Calculated properties

[DFT-r2SCAN] Al₃As₇In₄ (Imm2), neutral Al_As (next to 1 Al and 3 In), periodic cell with 28 atoms: calculated ε(lowest unoccupied) − ε(highest occupied) = 0.000 eV
[MACE-MPA-0 (machine-learned potential)] CoFe₉Mn₃Ni₂ (Cm): v_t (polycrystal) = 2.540 km s⁻¹, θ_D from the mean sound velocity = 376.7 K
[DFT (LDA)] C₇Nb₂Ta₃V₂ (R3m), O_C (site 3 of 7), 14.3% O-doped: DOS within ~0.4 eV of E_F = 0.486 states/eV per atom
[DFT (LDA)] half-Heusler GePtTi (F4̄3m), Fe_Ti, 1 of 8 replaced: calculated largest energy gap near the Fermi level = 0.240 eV, calculated ε(lowest unoccupied) − ε(highest occupied) = 0.000 eV
[DFT-PBEsol] ordered LaPt₂Sn₀.₅Si₁.₅ (P4̄m2): lattice parameter a = 4.327 angstrom, c = 10.12 angstrom
[DFT-PBEsol] Hf2ZrAl (P4/mmm), Si substituting for Al, 1 in 8: DOS within ~0.4 eV of E_F = 0.810 states/eV per atom
[PET-OMAD-S (machine-learned potential)] (100) Al₅AuIrLa surface (Imm2), 10.3-Å-thick slab: surface energy = 1.32 J/m2
[MACE-MPA-0 (machine-learned potential)] Co₂SiZn (Fm3̄m): atomic volume = 11.2 Å³/atom
[DFT-PBEsol] 6H-BaFeO₃ (P6₃/mmc), Ta_Fe (site 2 of 2), 1 of 6 replaced (remark: doubtful): ΔE_sub = -5.61 eV
[BEEF-vdW] CaMg₆Zn₆ (P6/mmm), Cd_Mg (15-fold site), 1 of 18 replaced: DOS within ~0.4 eV of E_F = 0.331 states/eV per atom
[DFT-r2SCAN] HgSeTe₂Zn₂ (P3m1), As_Se (next to 4 Zn), 1 of 6 replaced: lattice parameter a = 4.319 angstrom, c = 21.27 angstrom, average bond length at the dopant site (4 nearest neighbors) = 2.449 angstrom, ΔV/V (per-atom volumes) = -0.394 %
[BEEF-vdW] (110) AgCo₅Ti₄ surface (P4/mmm), 8.4-Å-thick slab: WF = 4.40 eV
[DFT-PBEsol] F₅H₂K₂MnO (P2₁/m) (remark: not the ground state): lattice parameter a = 5.881 angstrom, b lattice parameter = 8.146 angstrom, c = 6.356 angstrom
[DFT-HSE06] ZnMoO4 (P2/c): calculated largest energy gap near the Fermi level = 3.722 eV, calculated ε(lowest unoccupied) − ε(highest occupied) = 3.722 eV [lab value: optical gap = 3.17 eV (at an unstated temperature, by optical absorption, on a powder of microcrystals)]
[DFT-HSE06] ordered Ag₂SiSe₀.₅S₀.₅Te₂ (Cm): energy of mixing ΔE_mix (reference states: Ag₂SiSeTe₂ and Ag₂SiSTe₂, both in space group Cmc21) = 0.997 meV per atom
[DFT-r2SCAN] (010) orthorhombic BCr₂ surface, 3.6-Å-thick slab: surface energy = 3.58 J/m2